Computed values

Within MACE-MPA-0+D3(BJ) (machine-learned potential), Ti2N2O [Cmc2_1] is found to have a volume of 16.0 Å³ per atom.
Hf2GeNbO8 [Amm2] was studied in DFT-PBEsol, where its volume equals 10.8 Å³ per atom.
Sr2TiNbO6 [P4/mmm] was studied in DFT-PBEsol, where its volume equals 12.4 Å³ per atom.
GaAlSb2 [Pmc2_1] was studied in MACE-MPA-0 (machine-learned potential), where its volume equals 29.8 Å³ per atom.
Within PET-OMat-S (machine-learned potential), Mg4CdCuO6 [P2/m] is found to have a volume of 10.5 Å³ per atom.
PbSiGe2 [P3m1] ([11-20] axis strained uniaxially by -0.75%) was studied in DFT-PBEsol, where its volume equals 25.9 Å³ per atom.
Within PW91, ZrMoN2 [R-3m] is found to have a volume of 11.1 Å³ per atom.
Within DFT-PBE, scheelite lanthanum niobate is found to have a volume of 14.4 Å³ per atom. Experiment gives LaNbO4 (C2/c) a volume of 13.95 Å³/atom (diffraction).
Within DFT (LDA), Ga2SeS [P-6m2] is found to have a volume of 21.9 Å³ per atom.
Within DFT-r2SCAN, MgZn3O4 [P3m1] is found to have a volume of 11.9 Å³ per atom.
Ti8C5 [R-3m] (+0.5% biaxial strain in the (0001) plane) was studied in PET-OMAD-S (machine-learned potential), where its volume equals 12.1 Å³ per atom.
Within DFT-PBEsol, MgZrAs2 [R-3m] is found to have a volume of 20.3 Å³ per atom.
RbPt2S3 [R-3m] was studied in MACE-MPA-0 (machine-learned potential), where its volume equals 25.3 Å³ per atom.
InScO3 [R-3c] was studied in DFT-PBEsol, where its volume equals 12.3 Å³ per atom.
Within PBE+D3, Ga3AlN2As2 [Cmm2] (+1% biaxial strain in the (001) plane) is found to have a volume of 16.8 Å³ per atom.
Within DFT (LDA), AgBiO2 [P6_3/mmc] is found to have a volume of 17.9 Å³ per atom.
Within optB88-vdW, rocksalt hafnium nitride [Fm-3m] is found to have a volume of 11.6 Å³ per atom. Experimentally, it has a volume of 11.53 Å³/atom (diffraction).
La2BAlO6 [P4/mmm] was studied in PET-OMat-S (machine-learned potential), where its volume equals 10.3 Å³ per atom.
bcc silver was studied in LAK, where its volume equals 19.5 Å³ per atom. Experiment gives Ag (Fm-3m) a volume of 17.06 Å³/atom (diffraction).
In2GaP3 [P3m1] was studied in GFN1-xTB (tight binding), where its volume equals 24.9 Å³ per atom.
Within DFT-PBE, PbB2SiO6 [R-3] is found to have a volume of 10.8 Å³ per atom.
Within PET-MAD-S 1.6 (machine-learned potential), Ga2S2Se [Imm2] (+2.4% biaxial strain in the (100) plane) is found to have a volume of 23.9 Å³ per atom.
hexagonal Fe3Sn (in the ferromagnetic phase) was studied in DFT-PBE, where its volume equals 13.9 Å³ per atom. In the lab, Fe3Sn (P63/mmc) shows a volume of 13.98 Å³/atom (diffraction).
Within DFT-PBE, La2ZnTi3O10 [I-4m2] ((110) in-plane biaxial strain of +1.6%) is found to have a volume of 12.9 Å³ per atom.
Within DFT-PBE, Sn3PO4F3 [R3] is found to have a volume of 18.8 Å³ per atom. As measured, Sn3PO4F3 (R3) has a volume of 17.34 Å³/atom (diffraction).
Li3Au [Fm-3m] was studied in PBE+D3(BJ), where its volume equals 14.4 Å³ per atom. Measurements on it find a volume of 15.64 Å³/atom (diffraction).
Within DFT-r2SCAN, rock-salt InN [Fm-3m] is found to have a volume of 12.6 Å³ per atom. Measurements on InN (P63mc) find a volume of 15.39 Å³/atom (diffraction).
Zr2Si3C5 [P3m1] was studied in DFT-r2SCAN, where its volume equals 12.7 Å³ per atom.
Within PET-MAD-S 1.6 (machine-learned potential), AlBN2 [P3m1] (-2% biaxial strain in the (0001) plane) is found to have a volume of 7.9 Å³ per atom.
Ba2ZrTiO6 [P4mm] (P4mm starting geometry) was studied in DFT-PBE, where its volume equals 14.2 Å³ per atom.
Within optB88-vdW, HgZnSn2O6 [R3] ((0001) in-plane biaxial strain of -1.2%) is found to have a volume of 12.8 Å³ per atom.
Within PET-OMat-S (machine-learned potential), RbLiCu2Br6 [I-4m2] (pressure: 1.5 GPa) is found to have a volume of 26.8 Å³ per atom.